Within DFT-PBE, a sheet of WSeTe (+1.2% biaxial strain in its plane) is found to have an electron affinity χ of 3.6 eV.

CaCN2 (space group R-3m) (+4.5% shear strain between [0001] and [1-100]) was studied in DFT-PBE, where its theoretical direct band gap equals 4.310 eV.

Within rVV10, Be (space group P63/mmc) is found to have a N(E) within ~0.2 eV of E_F of 0.068 states/eV per atom and a structural energy difference ΔE relative to the bcc phase of -97.29 meV per atom.

Within PET-OMAD-S (machine-learned potential), TaNb2N3 (space group Cm) is found to have a volume of 11 Å^3/atom.

rock-salt SrS (space group Fm-3m) (+3% uniaxial strain along [001], other dimensions held) was studied in DFT-PBEsol (remark: doubtful), where its conduction-band effective mass equals 0.41 m0.

V6Na3N11 (space group P4bm) was studied in MACE-MPA-0 (machine-learned potential), where its volume equals 14 Å^3/atom.

Within DFT-PBEsol, NbTaN2 (space group Pmm2) (+3% biaxial strain in the (001) plane, other dimensions held) (remark: doubtful) is found to have a N(E) within ~0.2 eV of E_F of 0.050 states/eV per atom.

Within AM05, AgK2SbBr6 (space group Fm-3m) (on the lattice of K2AgSbCl6) is found to have a theoretical direct band gap of 1.818 eV.

AlGaAs2 (space group P3m1) (+4.5% biaxial strain in the (0001) plane) was studied in DFT-PBEsol (remark: doubtful: the gap is so narrow that the bands may be crossed or inverted), where its theoretical direct band gap equals 0.094 eV.

InHgO (space group Cmme) was studied in DFT-r2SCAN, where its N(E) within ~0.4 eV of E_F equals 0.386 states/eV per atom.

Within DFT (LDA), SnGeO4 (space group P-421m) is found to have a theoretical bandgap energy of 0.9 eV.

Within vdW-DF, WN (space group P63mc) is found to have a volume of 12 Å^3/atom. Experiment gives WN (P-6m2) a volume of 10.23 Å³/atom (diffraction).

A two-dimensional crystal of GaKSSe was studied in DFT-PBE, where its average nearest-neighbour interatomic distance equals 2.787 Å, its thickness excluding van der Waals radii equals 7.024 Å, its length of lattice vector a equals 3.628 Å and its average K-site bond length (4 nearest neighbors) equals 3.259 Å.

Within rev-vdW-DF2, Ge2SbGaTe5 (space group P3m1) is found to have a length of lattice vector a of 4.195 Å, a lattice parameter c of 16.77 Å, a theoretical density of 6.333 g cm⁻³ and an average nearest-neighbour interatomic distance of 2.928 Å.

LaMn4Al8 (space group I4/mmm) (-0.75% biaxial strain in the (001) plane) was studied in DFT-PBEsol, where its theoretical bandgap energy equals 0.0 eV.

TaY2AsO8 (space group Cm) (-3% biaxial strain in the (100) plane) was studied in DFT-r2SCAN (remark: doubtful), where its hole effective mass (harmonic mean over directions) equals 3.571 m0.

Within DFT-PBEsol, Co3Ru3Nb2 (space group P-4m2) is found to have a volume of 13 Å^3/atom.

Within optB88-vdW, Al2AsSb (space group R3m) is found to have an aggregate shear-wave velocity V_S of 2.995 km s⁻¹ and a Debye temperature Θ_D from the average sound velocity of 330.2 K.

zinc-blende SiGe was studied in GFN1-xTB (tight binding), where its polycrystalline shear modulus in the Voigt-Reuss-Hill approximation equals 38.83 GPa, its Young's modulus (Voigt–Reuss–Hill average) equals 99.60 GPa, its elastic modulus C11 equals 114.0 GPa, its elastic modulus C12 equals 57.41 GPa and its elastic modulus C44 equals 48.00 GPa.

ZrTiO4 (space group P2/c) was studied in BLYP, where its conduction-band effective mass equals 0.69 m0.

Within PET-OMAD-S (machine-learned potential), MoWO6 (space group P21) (+1.5% uniaxial strain along [010]) is found to have a volume of 14 Å^3/atom.

In5BN6 (space group Cm) was studied in DFT-PBE, where its volume equals 15 Å^3/atom.

Within BLYP, wurtzite AlP (+1% uniaxial strain along [1-100]) is found to have a volume of 22 Å^3/atom.

Ge3Si3N8 (space group Pm) (+1.5% biaxial strain in the (001) plane, other dimensions held) was studied in HSE06@PBE, where its theoretical bandgap energy equals 4.5 eV.

VTa2N3 (space group P-6) (-2.25% biaxial strain in the (0001) plane, other dimensions held) was studied in LAK, where its energy difference ΔE with respect to the unstrained lattice equals 26.29 meV per atom and its mean in-plane stress σ_∥ (positive = tensile) equals -17.71 GPa.

Within SCAN, BiNaCs2Br6 (space group Fm-3m) is found to have a conduction-band effective mass of 0.45 m0.

Within DFT-PBEsol, Zr2CN (space group P4/mmm) (+3% uniaxial strain along [001]) is found to have a length of lattice vector a of 3.248 Å, a lattice parameter c of 4.749 Å, a theoretical density of 6.910 g cm⁻³, an average nearest-neighbour interatomic distance of 2.297 Å, a minimum first-shell coordination distance d_min of C of 2.297 Å and a longest C–neighbour distance in the first coordination sphere of 2.375 Å.

SnGe3 (space group P-3m1) (-1.6% biaxial strain in the (0001) plane) was studied in DFT (LDA), where its lowest Γ-point phonon frequency excluding acoustic modes (imaginary reported as negative) equals 39.86 cm^-1.

Hf4Se7Te (space group Pm) (+3% biaxial strain in the (001) plane) was studied in PBE+D3(BJ), where its length of lattice vector a equals 6.641 Å, its unit-cell parameter b equals 3.845 Å, its lattice parameter c equals 12.21 Å, its theoretical density equals 7.429 g cm⁻³, its average nearest-neighbour interatomic distance equals 2.700 Å and its minimum first-shell coordination distance d_min of Se equals 2.666 Å.

Within DFT-PBEsol, Y4LaMg5 (space group P4/mmm) is found to have a theoretical bandgap energy of 0.0 eV.

TaYO4 (space group P-4m2) was studied in PET-OMAD-S (machine-learned potential), where its volume equals 11 Å^3/atom. When TaYO4 (P2/c) is measured, the volume is 12.25 Å³/atom (diffraction).

wurtzite InSb (+1.6% biaxial strain in the (0001) plane) was studied in DFT-r2SCAN, where its lowest Γ-point phonon frequency excluding acoustic modes (imaginary reported as negative) equals 31.79 cm^-1.